Simulation summary

formula & space group & system & method & result & measured \\
\hline
Cu₂FeSSe₂ & P3m1 & under uniaxial strain of -1% in the [11-20] direction & PBEsol & cell length a 3.766 Å; cell length c 17.24 Å; ρ 5.899 g/cm3; average nearest-neighbor distance ⟨dNN⟩ 2.285 Å; minimum first-shell distance around S 2.210 Å; distance from S to its farthest first-shell neighbor 2.498 Å & - \\
Ti2TaWN4 & P3m1 & -1.5% biaxial strain in the (0001) plane & PBEsol & cell length a 2.834 Å; cell length c 11.16 Å; ρ 11.05 g/cm3; average nearest-neighbor distance ⟨dNN⟩ 2.124 Å; minimum first-shell distance around N 2.100 Å; distance from N to its farthest first-shell neighbor 2.223 Å & - \\
HfSnSi₂O₈ & Immm & - & r2SCAN & cell length a 5.881 Å; lattice parameter b 6.307 Å; cell length c 6.461 Å; ρ 6.671 g/cm3; average nearest-neighbor distance ⟨dNN⟩ 1.838 Å & - \\
TaOTe & Cmmm & - & PBE & cell length a 6.782 Å; lattice parameter b 10.02 Å; cell length c 3.322 Å; ρ 9.545 g/cm3; average nearest-neighbor distance ⟨dNN⟩ 2.318 Å & - \\
HfFe₆Ge₆ & P6/mmm & AFM stacking of FM (0001) layers & PBEsol & cell length a 4.967 Å; cell length c 7.972 Å; ρ 9.255 g/cm3; average nearest-neighbor distance ⟨dNN⟩ 2.485 Å & HfFe6Ge6 (P6/mmm): a = 5.045, c = 8.032 Å (X-ray diffraction) \\
cubic PdSe₂ & - & starting from the Pbca phase & rVV10 & cell length a 6.336 Å; ρ 6.904 g/cm3; average nearest-neighbor distance ⟨dNN⟩ 2.528 Å; shortest interatomic distance involving Pd 2.655 Å & PdSe2 (distorted pyrite-type orthorhombic, Pbca): density = 6.77 g/cm³ \\
AgCuF₄ & P2₁/c & - & PBE+D3(BJ) & cell length a 5.078 Å; lattice parameter b 5.454 Å; cell length c 5.730 Å; ρ 5.202 g/cm3; average nearest-neighbor distance ⟨dNN⟩ 1.915 Å; cell angle beta (conventional cell) 95.41 ° & - \\
Hf2Ti2C3N & R3m & at 3 GPa & PBE & cell length a 3.164 Å; cell length c 30.75 Å; ρ 9.394 g/cm3; average nearest-neighbor distance ⟨dNN⟩ 2.206 Å; minimum first-shell distance around N 2.239 Å; distance from N to its farthest first-shell neighbor 2.257 Å & - \\
MgCdS₂ & P3m1 & under uniaxial strain of -0.5% in the [1-100] direction & PBE & cell length a 4.109 Å; cell length c 6.681 Å; ρ 3.401 g/cm3; average nearest-neighbor distance ⟨dNN⟩ 2.492 Å; minimum first-shell distance around Cd 2.547 Å; distance from Cd to its farthest first-shell neighbor 2.568 Å & - \\
Ti₂CN & Pmmm & Pmmm site ordering & PBEsol & cell length a 3.008 Å; lattice parameter b 4.256 Å; cell length c 9.029 Å; ρ 5.247 g/cm3; average nearest-neighbor distance ⟨dNN⟩ 2.113 Å & - \\
CrAs2P2 & P21/c & - & PBE & cell length a 4.910 Å; lattice parameter b 4.958 Å; cell length c 7.337 Å; cell angle beta (conventional cell) 98.80 ° & - \\
HfZrSiGeTe₈ & - & nanosheet, +1% uniaxial strain along the shortest lattice vector & PBE & cell length a 4.046 Å; lattice parameter b 11.02 Å; average nearest-neighbor distance ⟨dNN⟩ 2.732 Å; separation of the outermost nuclei along the surface normal 7.391 Å; minimum first-shell distance around Te 2.640 Å; distance from Te to its farthest first-shell neighbor 3.010 Å & - \\
alpha-CsCl & - & under 1.5 GPa & PBEsol & cell length a 3.981 Å; ρ 4.432 g/cm3; average nearest-neighbor distance ⟨dNN⟩ 3.447 Å; minimum first-shell distance around Cl 3.447 Å; distance from Cl to its farthest first-shell neighbor 3.447 Å; volume change -6.528 % & CsCl (Pm-3m) at ambient pressure: a = 4.123 Å, density = 3.97 g/cm³ (288 to 298 K) \\
orthorhombic Ba₂SiO₄ & Pnma & (010) biaxial strain, ε = -1.5% & PBEsol & cell length a 7.345 Å; lattice parameter b 5.829 Å; cell length c 10.04 Å; ρ 5.666 g/cm3; average nearest-neighbor distance ⟨dNN⟩ 1.915 Å; minimum first-shell distance around Ba 2.550 Å & Ba2SiO4 (Pnma): a = 7.507, b = 5.811, c = 10.22 Å (powder XRD, on the paper's own axes); unstrained Ba2SiO4 (Pnma): density = 5.48 g/cm³ (Eu2+-activated phosphor) \\
SnSSe & C2/m & - & PBE+D3(BJ) & cell length a 13.46 Å; lattice parameter b 3.752 Å; cell length c 6.480 Å; ρ 5.279 g/cm3; average nearest-neighbor distance ⟨dNN⟩ 2.632 Å; cell angle beta (conventional cell) 118.0 ° & - \\
BaSi₂ & P6/mmm & under uniaxial strain of +1% in the [1-100] direction & PBEsol & cell length a 4.127 Å; cell length c 5.005 Å; ρ 4.388 g/cm3; average nearest-neighbor distance ⟨dNN⟩ 2.728 Å; minimum first-shell distance around Ba 3.440 Å; distance from Ba to its farthest first-shell neighbor 3.467 Å & unstrained BaSi2 (P6/mmm): a = 4.39, c = 4.83 Å (diffraction); unstrained BaSi2 (orthorhombic BaSi2 type, Pnma): density = 3.54 g/cm³ \\
SrFePt & Imma & -1.2% uniaxial strain along [100] & PBEsol & cell length a 5.081 Å; lattice parameter b 5.687 Å; cell length c 7.680 Å; ρ 10.13 g/cm3; average nearest-neighbor distance ⟨dNN⟩ 2.770 Å; minimum first-shell distance around Sr 3.064 Å & - \\
Sn₄PtS₂Se₈ & P-3m1 & under 6 GPa & PBE+D3(BJ) & cell length a 3.747 Å; cell length c 26.08 Å; ρ 7.149 g/cm3; average nearest-neighbor distance ⟨dNN⟩ 2.626 Å; average distance from the Pt site to its 6 nearest neighbors 2.502 Å & - \\
Gd2ScNbO7 & Imma & - & PBE+U & cell length a 7.377 Å; lattice parameter b 7.524 Å; cell length c 10.52 Å & - \\
SnSiO₄ & Pmmm & under 5 GPa & r2SCAN & cell length a 2.936 Å; lattice parameter b 6.299 Å; cell length c 6.412 Å; ρ 5.903 g/cm3; average nearest-neighbor distance ⟨dNN⟩ 1.861 Å; minimum first-shell distance around Si 1.755 Å & - \\
ZrNbTa₂Si₄ & Pmmm & under 3 GPa & PBEsol & cell length a 3.592 Å; lattice parameter b 4.623 Å; cell length c 7.533 Å; ρ 8.739 g/cm3; average nearest-neighbor distance ⟨dNN⟩ 2.592 Å; minimum first-shell distance around Si 2.570 Å & - \\
quartz-type GaAsO₄ & - & under uniaxial strain of -2.4% in the [11-20] direction & PBEsol & cell length a 5.012 Å; cell length c 11.53 Å; ρ 4.217 g/cm3; average nearest-neighbor distance ⟨dNN⟩ 1.728 Å; minimum first-shell distance around Ga 1.833 Å; distance from Ga to its farthest first-shell neighbor 1.845 Å & unstrained GaAsO4 (P3121): a = 4.993, c = 11.366 Å (293 K, diffraction); unstrained GaAsO4 (hexagonal, P3121): density = 4.2 g/cm³ \\
V₂Se₈I & I422 & under uniaxial strain of +0.75% in the [110] direction & PBE & cell length a 9.785 Å; cell length c 12.54 Å; ρ 4.761 g/cm3; average nearest-neighbor distance ⟨dNN⟩ 2.483 Å; minimum first-shell distance around Se 2.360 Å; distance from Se to its farthest first-shell neighbor 2.640 Å & - \\
shandite (Ni₃Pb₂S₂) & - & (0001) biaxial strain, ε = -2% & r2SCAN & cell length a 5.519 Å; cell length c 13.89 Å; ρ 8.898 g/cm3; average nearest-neighbor distance ⟨dNN⟩ 2.346 Å; minimum first-shell distance around S 2.171 Å; distance from S to its farthest first-shell neighbor 2.171 Å & unstrained Ni3Pb2S2 (β, shandite, R-3m): a = 5.576, c = 13.658 Å (298 K, natural specimen, X-ray diffraction), density = 8.867 g/cm³ (X-ray) \\
GeSi2N4 & Imma & +0.8% biaxial strain in the (001) plane & PBE & cell length a 5.668 Å; lattice parameter b 5.688 Å; cell length c 7.921 Å; ρ 4.807 g/cm3; average nearest-neighbor distance ⟨dNN⟩ 1.844 Å; minimum first-shell distance around Si 1.794 Å & - \\
Hf₂NbMoN₄ & P3m1 & (0001) biaxial strain, ε = +1.6% & PBE & cell length a 3.054 Å; cell length c 11.41 Å; ρ 10.84 g/cm3; average nearest-neighbor distance ⟨dNN⟩ 2.256 Å; minimum first-shell distance around Hf 2.255 Å; distance from Hf to its farthest first-shell neighbor 2.292 Å & - \\
GeSi₇C₈ & P3m1 & under uniaxial strain of -1% in the [0001] direction & r2SCAN & cell length a 3.099 Å; cell length c 20.08 Å; ρ 3.632 g/cm3; average nearest-neighbor distance ⟨dNN⟩ 1.880 Å; minimum first-shell distance around Ge 1.920 Å; distance from Ge to its farthest first-shell neighbor 1.976 Å & - \\
gamma-TaNO & - & (001) biaxial strain, ε = -0.8% & r2SCAN & cell length a 12.98 Å; lattice parameter b 3.833 Å; cell length c 6.758 Å; ρ 8.736 g/cm3; average nearest-neighbor distance ⟨dNN⟩ 1.940 Å; minimum first-shell distance around O 1.913 Å & TaNO (C2/m): a = 12.931, b = 3.874, c = 6.698 Å (powder X-ray diffraction, on the paper's own axes) \\
Ga₂Al₃As₃Sb₂ & R3m & - & PBEsol & cell length a 4.152 Å; cell length c 50.93 Å; ρ 4.511 g/cm3; average nearest-neighbor distance ⟨dNN⟩ 2.509 Å; minimum first-shell distance around As 2.457 Å; distance from As to its farthest first-shell neighbor 2.516 Å & - \\
LaY₂NbO₇ & Cmcm & - & PBE & cell length a 10.69 Å; lattice parameter b 7.479 Å; cell length c 7.632 Å; ρ 5.681 g/cm3; average nearest-neighbor distance ⟨dNN⟩ 2.108 Å & - \\
Fe₄AsPCl₂ & P4mm & (001) biaxial strain, ε = +3% & PBE+D3(BJ) & cell length a 3.541 Å; cell length c 22.52 Å; ρ 4.709 g/cm3; average nearest-neighbor distance ⟨dNN⟩ 2.365 Å; minimum first-shell distance around Cl 2.410 Å; distance from Cl to its farthest first-shell neighbor 2.425 Å & - \\
Ba2BiTaO6 & R-3 & +1% biaxial strain in the (0001) plane & PBE & cell length a 6.210 Å; cell length c 14.71 Å; ρ 7.712 g/cm3; average nearest-neighbor distance ⟨dNN⟩ 2.205 Å; minimum first-shell distance around O 2.020 Å; distance from O to its farthest first-shell neighbor 2.020 Å & - \\